DFT results

rhombohedral In2CTe in R3m, no. 160, (0001) plane strained biaxially by +1%
functional: MACE-MPA-0 (machine-learned potential)
lowest optical phonon at the zone centre (negative if imaginary): 46.54 cm⁻¹

ScPb2NbO6 in Pmm2, -1% biaxial strain in the (010) plane
functional: mBJ
calculated smallest direct gap: 2.822 eV
experiment: unstrained ScPb2NbO6 (alloy, Pm-3m): band gap = 3.2 eV (optical absorption edge)

tetragonal Sr2HfSnO6 in I4/m, no. 87
functional: r2SCAN meta-GGA
remark: doubtful
hole mass (harmonic mean over directions): 2.053 m_e

rhombohedral BaCdF4 in R-3m, no. 166
functional: DFT (PBE)
formation energy: -2.96 eV per atom

cubic LuTmIn2 in Fm-3m, no. 225
functional: DFT (PBE)
formation energy: -0.42 eV per atom

monoclinic ordered Ge0.5Si0.5O2 in C2, no. 5
functional: PET-OMat-S (machine-learned potential)
volume: 16.1 Å³ per atom

MgCdSn2O6 in R3, +0.75% biaxial strain in the (10-10) plane
functional: SevenNet-0 (machine-learned potential)
volume: 12.7 Å³ per atom

orthorhombic CoPtPdAg in Pmmm, no. 47
functional: PET-OMat-S (machine-learned potential)
lowest optical phonon at the zone centre (negative if imaginary): 103.8 cm⁻¹